compound  symmetry  system  method  remark  result  measured
Fe2CoNi3  P-3m1  (11-20)-oriented surface, 3.7 Å film  HSEsol  -  calculated energy band gap 0.00 eV  -
La3Pt2In3  P-62m  -  HSE06  -  calculated energy band gap 0.00 eV  -
Ru3Ni2Al5  P2/m  -  TPSS  doubtful: it includes the strain energy of another functional's geometry  formation energy -0.71 eV per atom  -
ordered GaP0.125As0.5Sb0.375  Cm  neutral As monovacancy (site 4 of 4), 32-atom cell  HSE06  -  calculated ε(lowest unoccupied) − ε(highest occupied) 0.000 eV  -
HfV3N4  Pm-3m  -  HSE06  doubtful: it includes the strain energy of another functional's geometry  mixing energy relative to HfN and VN in the Fm-3m structure 81.47 meV/atom  -
Mg4Pt4ZnIn3  P-43m  -  HISS  doubtful  mixing energy relative to MgPtIn and MgPtZn in the F-43m structure 11.54 meV/atom  -
RhCoNiAl  I-4m2  -  PBEsol+DMFT  -  largest paramagnetic-state d-shell local moment at long times 0.982 μ_B; largest instantaneous d-shell magnetic moment 1.629 μ_B  -
MnCoGa  I4mm  (100)-oriented surface, 4.4 Å film  HSE12  doubtful: it includes the strain energy of another functional's geometry  surface formation energy 1.63 J m⁻²  -
MgAuIn  F-43m  (110)-oriented surface, 9.1 Å film  HSE06  -  calculated energy band gap 0.00 eV  -
BaGaSnH  P3m1  (11-20)-oriented surface, 6.8 Å film  HSE06  -  valence band maximum below the vacuum level 3.91 eV  -
Al8C3N4  R-3m  Mn substitutional on Al (next to 1 C and 3 N), 1 in 24  PBEsol  doubtful  net magnetic moment of the simulation cell (spin only) 3.184 μ_B  -
CuPtSb  F-43m  (110)-oriented surface, 8.6 Å film  r²SCAN  -  DOS within ~0.2 eV of EF 0.486 states/eV per atom  -
Mn6Co6WGe5  P-62m  far pair  HSE06  doubtful: it includes the strain energy of another functional's geometry  energy of the pair relative to the two isolated defects -0.672 eV  -
caesium nickel bromide  P63/mmc  (11-20)-oriented surface, 7.4 Å film  r²SCAN  -  valence band maximum below the vacuum level 5.95 eV  -
RhPd  P3m1  (11-20)-oriented surface, 9.5 Å film  rev-vdW-DF2  doubtful: it includes the strain energy of another functional's geometry  surface formation energy 2.33 J m⁻²  -
LaVN2  P31  O substitutional on N, 1 in 18  HSE12s  -  DOS within ~0.4 eV of EF 0.463 states/eV per atom  -
Al5P2As2Sb  R3m  (11-20) surface, 8.0 Å film  HSE12  -  electron affinity χ 4.01 eV  -
In7GaTe2Se6  Pm  neutral In vacancy (site 2 of 7), 32-atom cell, from the pure elements  PBEsol+D3(BJ)  doubtful: it includes the strain energy of another functional's geometry  ΔEf 2.44 eV  -
Ti2W  I4/mmm  neutral B interstitial, 27-atom cell  r2SCAN+rVV10+SOC  -  DOS within ~0.4 eV of EF 1.229 states/eV per atom  -
GeS2  Fdd2  Se substituting for Ge (site 1 of 2), 1 in 12  DSH  -  calculated largest energy gap near the Fermi level 3.377 eV; calculated ε(lowest unoccupied) − ε(highest occupied) 3.377 eV  undoped GeS2 (phase not stated): band gap 3.4 eV
orthorhombic copper metagermanate  -  Ru substitutional on Ge, 12.5% Ru  HSE06  not the ground state  calculated largest energy gap near the Fermi level 2.201 eV; calculated ε(lowest unoccupied) − ε(highest occupied) 2.201 eV; net magnetic moment of the simulation cell (spin only) 7.999 μ_B; maximum spin magnetic moment on a single atom 0.755 μ_B  undoped CuGeO3 (orthorhombic chain germanate, Pmma): band gap 3.5 eV (optical absorption)
TaRuGe  P-6m2  (11-20)-oriented surface, 4.3 Å film  r²SCAN  -  average nearest-neighbour interatomic distance 2.578 Å; z_max − z_min of the slab's atomic positions 2.815 Å; shortest nearest-neighbor distance 2.546 Å  -
Ga2AlAsSb2  P2  Sn substitutional on Sb (site 3 of 3), 1 in 8  HSE06  doubtful: it includes the strain energy of another functional's geometry  ΔE_sub 1.14 eV  -
In4Ga2Se5S  P3m1  neutral In monovacancy (site 2 of 4), 36-atom cell, from the pure elements  r2SCAN+D3(BJ)-ATM  doubtful: it includes the strain energy of another functional's geometry  ΔEf 2.60 eV  -